{"compound": "MnCo₂Sn₃", "space_group": "Cmmm", "method": "r²SCAN", "cell volume per atom [A^3/atom]": 18}
{"compound": "Mn2FeAl3", "space_group": "P4/mmm", "method": "r²SCAN", "G-modulus [GPa]": 80, "Young's modulus of elasticity [GPa]": 196}
{"compound": "Tb₂(CN₂)₃", "space_group": "R-3c", "method": "r²SCAN", "cell volume per atom [A^3/atom]": 16}
{"compound": "CdGaBO4", "space_group": "I-4", "method": "HSE06", "E_f [eV/atom]": -2.0}
{"compound": "UPt₂Ga", "space_group": "P6₃/mmc", "method": "r²SCAN", "highest magnetic moment on any atom [μ_B]": 2.05, "magnetization [T]": 0.00, "abs(P(EF)) [%]": 0.00, "ferromagnetic stabilization energy relative to the lowest competing magnetic order [meV per magnetic atom]": -31}
{"compound": "Fe5Ni6Ge", "space_group": "Immm", "system": "double counting: fixed, kelvin: 600", "method": "r²SCAN+DMFT at 600 K with a fixed double counting", "magnetic-ion PDOS normalized to the total DOS at the poorer DMFT gap edge (0 when the gap is absent or determined by a wide band) [%]": 0.00}
{"compound": "NiNbO₄", "space_group": "C2/m", "method": "r²SCAN", "remark": "the magnetic order is undecided", "net magnetization [μ_B/atom]": 0.2}
{"compound": "SrThN₂", "space_group": "R-3m", "method": "HSE06", "computed electronic band gap [eV]": 1.9}
{"compound": "Cu2CdSn3S8", "space_group": "R-3m", "method": "the study of doping limits (r²SCAN+rVV10, against HSE06's band edges)", "CBM energy minus n-type Fermi-level pinning energy [eV]": -0.21}
{"compound": "Y₄Ge₃(211)", "space_group": "I-43d", "method": "r²SCAN", "remark": "on the first side of (211), C next to Y, H to Ge and Y", "r2SCAN CH₄* dissociation barrier [eV]": 0.98, "CH₄ dissociation barrier starting from the gas-phase molecule at the r2SCAN level [eV]": 0.685, "energy of dissociatively adsorbed CH₄ with adjacent fragments, using the r²SCAN functional [eV]": 0.16, "TS energy for CH₄ bond scission calculated with the r2SCAN meta-GGA [eV]": 0.68}
{"compound": "RhCu₂Zn₅", "space_group": "P4/mmm", "method": "r²SCAN+rVV10", "E_f [eV/atom]": -0.2}
{"compound": "Cs12Pb11GeBr24Cl12", "space_group": "Cm", "method": "HSEsol", "computed electronic band gap [eV]": 3.6}
{"compound": "CoIr", "space_group": "P-6m2", "system": "(0001) surface", "method": "r²SCAN", "remark": "on the Co side of (0001), nearest to Co", "r2SCAN H₂O* dissociation barrier [eV]": 0.70, "H₂O dissociation barrier starting from the gas-phase molecule at the r2SCAN level [eV]": 0.26, "TS energy for H₂O bond scission calculated with the r2SCAN meta-GGA [eV]": 0.261}
{"compound": "In₁₆Nb₁₅MoO₄₈", "space_group": "P1", "method": "r²SCAN+rVV10", "ρ [g/cm³]": 5.08, "E_hull (compound itself excluded from the hull) [meV atom⁻¹]": 108, "cohesive energy [eV/atom]": 5.85}
{"compound": "CdZnGa₄S₈", "space_group": "P-4", "method": "r²SCAN+rVV10", "cell volume per atom [A^3/atom]": 21}
{"compound": "CrO(PO4)", "space_group": "P4/n", "method": "r²SCAN+rVV10", "bulk modulus B0 [GPa]": 55}
{"compound": "Pb15CoTe24", "space_group": "P1", "method": "HSE06", "computed direct gap Eg^dir [eV]": 1.04}
{"compound": "Be₂Sn₂AsP₃", "space_group": "C2", "method": "HSE06", "computed direct gap Eg^dir [eV]": 1.59}
{"compound": "ZrGa", "space_group": "Pnma", "method": "r²SCAN", "bulk modulus B0 [GPa]": 124}
{"compound": "TmPd15In4", "space_group": "P4/mmm", "method": "r²SCAN", "remark": "4f moments left out", "net magnetization [μ_B/atom]": 0.0}
{"compound": "NaGa₂Ge₂", "space_group": "Imm2", "method": "r²SCAN+rVV10", "cell volume per atom [A^3/atom]": 20}
{"compound": "InNb₃O₉", "space_group": "Cc", "method": "r²SCAN", "electronic part of the relative permittivity at the r²SCAN level": 5.17}
{"compound": "RbTaSBr₄", "space_group": "C2", "method": "HSE06+D3", "E_f [eV/atom]": -1.3}
{"compound": "NaYO2", "space_group": "C2/c", "method": "r²SCAN", "cell volume per atom [A^3/atom]": 14, "experimental value": "volume 13.62 Å³/atom (diffraction)"}